Compound & Symmetry & System & Functional & Remark & Result & experiment \\
\hline
hexagonal AlV₃C₂ & No. 194 & with the lattice vectors of Mo₃AlC₂ & DFT-PBEsol & - & average distance from each atom to its closest neighbor 2.195 Å; d_avg (V site to first-shell neighbours) 2.087 Å & - \\
AlCuI₄ & - & ultrathin sheet & MACE-MPA-0 (machine-learned potential) & without LO-TO splitting & highest Γ-point phonon frequency 283 cm⁻¹ & - \\
rhombohedral FeNi & No. 166 & - & LAK & - & electronic DOS in a window of about ±0.2 eV centered on the Fermi energy 0.915 states/eV per atom; avg. Fermi velocity vF 3.685 10⁵ m/s; spin polarisation of the electronic states near the Fermi level -73.34 %; largest atomic spin magnetic moment 2.966 μ_B & FeNi (alloy, Fm-3m): ordered moment = 2.6 μB (for Fe, neutron diffuse scattering) \\
trigonal BiSnPdAu & No. 156 & - & DFT-PBE & - & E_form -0.20 eV per atom & - \\
hexagonal SnTiO₄ & No. 186 & - & HSE03 & - & calculated energy gap 5.43 eV & - \\
trigonal SnSi₇C₈ & No. 156 & (0001)-plane biaxial strain: -1.6% & DFT-r2SCAN & - & volume per atom 10.7 Å3/atom & - \\
orthorhombic perovskite TiBaO₃ & - & - & DFT-PBEsol & - & min. optical phonon freq. at Γ (imag. as negative) -77.14 cm⁻¹; ε∞ (isotropic average) 6.033; static refractive index n(0) averaged over directions 2.456 & refractive index = 2.395 (orthorhombic, at 589 nm, least principal value); TiBaO3 (P4mm): electronic permittivity = 5.76 (approximate, square of visible refractive index 2.4) \\
tetragonal PbZnO₂ & No. 99 & +1.6% uniaxial deformation along [110], cell otherwise fixed & HSE06@PBE & - & calculated energy gap 2.93 eV & - \\